DFT results

We ran r²SCAN on alpha-PbMgNa2 and found that its cell volume per atom is 28.4 Å3/atom. Experimentally, it has a volume of 28.75 Å³/atom (293 K, diffraction).

When SnCoF4 (C2/c) is calculated with r²SCAN+U, the E_f is -2.37 eV per atom.

We ran r²SCAN+rVV10 on Ba3SbI3 (Pm-3m) and found that its D_calc is 4.47 g/cm³, its signed distance to the hull of all other phases (positive above) is 27 meV per atom and its cohesive energy (E_coh) is 3.80 eV per atom.

When UBe2C2 (P-3m1) is calculated with the learned potential PET-OMATPES (at r²SCAN's structures), the ML-potential formation energy E_form is -0.235 eV per atom, the MLIP energy relative to the mixture or to the other trial is 56 meV per atom and the ML-potential pressure P at the DFT lattice parameters is -3 GPa.

We ran r²SCAN on KRuP2O8 (C2/m) and found that its D_calc is 3.29 g/cm³ and its cohesive energy (E_coh) is 5.05 eV per atom.

We ran r²SCAN on SmGa2Al2 (I4/mmm) (remark: 4f moments left out) and found that its net spin moment is 0.00 Bohr magnetons per atom.

We ran HSE on MgKAs (P4/nmm) and found that its E_f is -0.78 eV per atom.

We ran r²SCAN+rVV10 on SnNa4Se4 (P-43m) and found that its cell volume per atom is 28.5 Å3/atom.